According to PBE, LaNiCu12 in Fm-3c has a volume of 14 Å³/atom.
According to PBE, cubic calcium stannate has a mean electron effective mass of 0.22 m_e.
At the MACE-MPA-0 (machine-learned potential) level, Ta$_3$TiSi$_8$ in C222 shows a volume of 14 Å³/atom.
At the PBEsol level, vacancy-ordered double perovskite cesium hexachlorostannate shows a lattice constant a of 10.35 Å, a density of 3.582 g/cm³, a mean distance to the nearest neighbour of 2.719 Å, a shortest distance from Cl to its first shell of neighbours of 2.451 Å and a longest distance from Cl to its first shell of neighbours of 2.451 Å. When Cs2SnCl6 (Fm-3m) is measured, a = 10.372 Å (cubic vacancy-ordered perovskite, powder XRD).
According to PET-OMat-S (machine-learned potential), γ-Y2Si2O7 in P21/c (-1.5% biaxial strain in the (001) plane) has a volume of 13 Å³/atom. In experiments on unstrained Y2Si2O7 (C2/m), the volume is 12.92 Å³/atom (280 K, diffraction).
At the mBJ level, Te4Se5 in P1 (+1.5% biaxial strain in the (100) plane) shows a calculated smallest direct gap of 0.228 eV.
At the PET-OMAD-S+D3(BJ) (machine-learned potential) level, MgIn2GeO6 in P-6m2 (at 8 GPa) shows a volume of 11 Å³/atom.
According to PBEsol, CsAgMoS$_4$ in F$\bar{4}$3m (remark: without LO-TO splitting) has a highest zone-center phonon frequency of 508 cm-1.
According to PET-OMat-S (machine-learned potential), TiVSi4 in Amm2 (+1.5% uniaxial strain along [001]) has a volume of 14 Å³/atom.
At the LDA level, ordered Ge$_{0.75}$Sn$_{0.25}$ in P$\bar{4}$m2 (+1.2% uniaxial strain parallel to [110]) shows a volume of 25 Å³/atom.
At the LDA level, VPtSe₄ in P2/m shows a net magnetic moment of 0.2 μB/atom.
According to MACE-MPA-0 (machine-learned potential), Hg$_7$SSe$_6$ in Imm2 has a shear modulus (Hill average) of 13.08 GPa, a Young's modulus (Hill average) of 35.42 GPa, a Poisson's ratio (Hill average) of 0.353, a longitudinal speed of sound in a polycrystal of 2.788 km/s, a transverse speed of sound in a polycrystal of 1.327 km/s and an elastic Debye temperature of 142.3 K.